DFT results

According to GGA-PBEsol, V$_{2}$TiNbSi$_{4}$ (space group Pmmm, no. 47) (biaxially strained by -1% in the (010) plane) has a volume of 13.6 Å³ per atom.
According to MACE-MPA-0+D3(BJ) (machine-learned potential), InGa2N3 (space group P3m1) has a volume of 12.8 Å³ per atom.
At the PET-OMAD-S (machine-learned potential) level, Zr$_{2}$Hf$_{3}$N$_{5}$ (space group Immm, no. 71) (biaxially strained by -2% in the (100) plane) shows a volume of 11.2 Å³ per atom.
According to SevenNet-0 (machine-learned potential), perovskite MgCNi$_{3}$ (P = 3 GPa) has a volume of 10.9 Å³ per atom.
At the GGA-PBEsol level, pyrargyrite silver thioantimonite shows a volume of 21.3 Å³ per atom. Experiment gives Ag3SbS3 (R3c) a volume of 21.91 Å³/atom (diffraction).
At the GGA-PBE level, Suzuki phase CdNa$_{6}$Cl$_{8}$ shows a volume of 24.7 Å³ per atom.
At the DFT-LDA level, SnGe$_{5}$Si$_{2}$ (space group R3m, no. 160) (biaxially strained by -1.5% in the (0001) plane) shows a volume of 22.0 Å³ per atom.
According to MACE-MPA-0 (machine-learned potential), VHfO$_{4}$ (space group P-42$_{1}$m, no. 113) (biaxially strained by -1% in the (001) plane) has a volume of 11.4 Å³ per atom.